Calculated properties

zinc silicate (Zn<sub>2</sub>SiO<sub>4</sub>) [I-42m] (external pressure of 3 GPa) was studied in PET-OMat-S+D3(BJ) (machine-learned potential), where its volume per atom equals 12 Å³/atom. Measurements on Zn2SiO4 (R-3) at ambient pressure find a volume of 12.42 Å³/atom (diffraction).
Mg<sub>2</sub>BeBN<sub>3</sub> [P6<sub>3</sub>/mmc] was studied in DFT (r2SCAN), where its direction-averaged hole mass m<sub>h</sub> (harmonic mean) equals 1.090 mₑ.
Within vdW-DF, LaRhAl<sub>5</sub> [P4/mmm] is found to have a volume per atom of 20 Å³/atom.
Within DFT (r2SCAN), Rb<sub>2</sub>Zn<sub>2</sub>OSe<sub>2</sub> [C2/m] is found to have a length of lattice vector a of 12.35 Å, a cell parameter along the b axis of 4.079 Å, a lattice constant c of 7.820 Å, a ρ of 4.693 g/cc, a mean nearest-neighbor separation of 2.369 Å and an angle between the a and c axes of the conventional cell of 121.3 degrees.
Within DFT-LDA, ScInN<sub>2</sub> [R3m] (remark: without LO-TO splitting) is found to have a top zone-centre optical mode of 601 cm⁻¹.
Within DFT-LDA, AlB2-type scandium diboride [P6/mmm] (under biaxial strain of +0.8% in the (0001) plane) (remark: without LO-TO splitting) is found to have a top zone-centre optical mode of 762 cm⁻¹.
Within MS-PBEl, CaNiAu [Imma] is found to have a near-Fermi-level density of states (DOS, window half-width ≈ 0.2 eV) of 0.481 states/eV per atom.
BaAsO<sub>3</sub> [Fm-3m] was studied in vdW-DF2, where its E<sub>form</sub> equals -2.1 eV/atom.
Hf2IrNbO8 [Cmm2, no. 35] was studied in DFT-LDA (remark: doubtful: it includes the strain energy of another functional's geometry), where its E<sub>form</sub> equals -3.0 eV/atom.
β-tellurium trioxide (+3% strain along [0001], no Poisson relaxation) was studied in DFT (r2SCAN), where its static relative permittivity equals 13.
Y<sub>3</sub>ScC<sub>2</sub>Te<sub>2</sub> [P3m1] (keeping the Y<sub>3</sub>ScC<sub>2</sub>Se<sub>2</sub> lattice) was studied in rMS-RPBEl, where its near-Fermi-level density of states (DOS, window half-width ≈ 0.2 eV) equals 0.134 states/eV per atom.
PdAuIn<sub>2</sub> [P4/mmm] (external pressure of 5 GPa) was studied in DFT (r2SCAN), where its volume per atom equals 18 Å³/atom.